[MACE-MPA-0+D3(BJ) (machine-learned potential)] BiSbTe3 (R3m), sheet, 3 layers: energy of cleavage = 0.50 J/m2
[PBEsol] Hf2ZrTiN4 (C2/m), (010) surface, 7.9 Å film: electronic DOS in a window of about ±0.2 eV centered on the Fermi energy = 0.561 states/eV per atom
[PBE] ilmenite-type MgGeO3 (R-3, no. 148): calculated electronic band gap = 4.26 eV [experiment: MgGeO3 (Pbca): optical gap = 5.68 eV (polycrystal, 295 K, diffuse reflectance)]
[r²SCAN] anti-Ruddlesden–Popper Ca4As2O, Sn substituting for As, 25% Sn: calculated largest spacing between adjacent energy levels near the Fermi level = 1.171 eV, calculated energy gap between occupied and unoccupied states = 0.000 eV